ThIr2Si2 (space group P4/nmm) / DFT-r2SCAN / volume per atom: 17.3 Å^3/atom
LaUO4 (space group R-3m) / DFT-r2SCAN / volume per atom: 14.0 Å^3/atom
K₂CuNbSe₄ (space group Fddd, no. 70) / r2SCAN+rVV10 / volume per atom: 28.4 Å^3/atom
CaTi₂O₄Cl₂ (space group I4/mmm, no. 139) / rev-vdW-DF2 / volume per atom: 16.9 Å^3/atom
BaNi₂Si₂ (space group Cmcm, no. 63) / r2SCAN+rVV10 / volume per atom: 19.4 Å^3/atom [experimental value: volume 19.70 Å³/atom (diffraction)]
Nd2BeTiO6 (space group R-3) / DFT-r2SCAN / volume per atom: 10.7 Å^3/atom
K₂PtF₆ (space group P3̄m1, no. 164) / r2SCAN+rVV10 / volume per atom: 14.2 Å^3/atom [experimental value: volume 14.81 Å³/atom (diffraction)]
MoTcP (space group Pnma, no. 62) / DFT-r2SCAN / volume per atom: 13.8 Å^3/atom
Mo₂O₅Cl₂ (space group C2/m, no. 12) / r2SCAN+D4 / volume per atom: 18.1 Å^3/atom
C (space group Fd-3m) / DFT-r2SCAN / volume per atom: 5.6 Å^3/atom [experimental value: volume 5.67 Å³/atom (diffraction)]
K₄Na₅Lu₉O₁₈ (space group C2/m, no. 12) / DFT-PBEsol / volume per atom: 14.0 Å^3/atom
NaLaTe2 (space group R-3m) / DFT-r2SCAN / volume per atom: 34.9 Å^3/atom
MgIrGa (space group Pnma, no. 62) / DFT-r2SCAN / volume per atom: 16.4 Å^3/atom
MgCu4In (space group F-43m) / DFT-r2SCAN / volume per atom: 14.2 Å^3/atom
SD-Li₂PO₂N / DFT-r2SCAN / volume per atom: 9.5 Å^3/atom
β-SnSe / r2SCAN+rVV10 / volume per atom: 26.4 Å^3/atom [experimental value: SnSe (Fm-3m): volume 27.27 Å³/atom (diffraction)]
MgNiSi (space group P4/nmm, no. 129) / DFT-r2SCAN / volume per atom: 14.9 Å^3/atom
Zr₃Pt₂P₄ (space group P3̄m1, no. 164) / DFT-r2SCAN / volume per atom: 17.8 Å^3/atom
Th4H3(NH2)N4 (space group P1) / r2SCAN+rVV10 / volume per atom: 13.7 Å^3/atom
Pb₂HgO₂Cl₂ (space group C2/m, no. 12) / optB86b-vdW / volume per atom: 21.8 Å^3/atom
Sr(IO₃)₂ (space group Aea2, no. 41) / r2SCAN+rVV10 / volume per atom: 15.3 Å^3/atom [experimental value: Sr(IO3)2 (P-1): volume 16.06 Å³/atom (296 K, diffraction)]
Ba₄Al₂Hf₂O₁₁ (space group R3̄m, no. 166) / DFT-r2SCAN / volume per atom: 15.0 Å^3/atom
LuRe₂BC (space group Cmcm, no. 63) / DFT-r2SCAN / volume per atom: 13.2 Å^3/atom
LiHS (space group Ama2, no. 40) / r2SCAN+rVV10 / volume per atom: 15.4 Å^3/atom [experimental value: volume 15.90 Å³/atom (diffraction)]
KCuTe (space group P6̄m2, no. 187) / r2SCAN+rVV10 / volume per atom: 28.1 Å^3/atom [experimental value: KCuTe (P63/mmc): volume 28.57 Å³/atom (diffraction)]
Na2PbCl6 (space group P-31m) / r2SCAN+rVV10 / volume per atom: 25.5 Å^3/atom
Li₂HfO₃ (space group C2/c, no. 15) / DFT-r2SCAN / volume per atom: 9.9 Å^3/atom
3R-LaCuO₂ / DFT-r2SCAN / volume per atom: 18.1 Å^3/atom [experimental value: volume 18.10 Å³/atom (diffraction)]
pyrite PtP₂ / HSE06+D3 / volume per atom: 14.9 Å^3/atom [experimental value: volume 15.40 Å³/atom (diffraction)]
BiTh2N2 (space group I4/mmm) / DFT-r2SCAN / volume per atom: 23.4 Å^3/atom [experimental value: volume 22.62 Å³/atom (diffraction)]
SrCoN (space group Cmcm) / r2SCAN+rVV10 / volume per atom: 18.5 Å^3/atom
Sr₄P₆N₁₂S (space group I4̄3m, no. 217) / DFT-r2SCAN / volume per atom: 15.0 Å^3/atom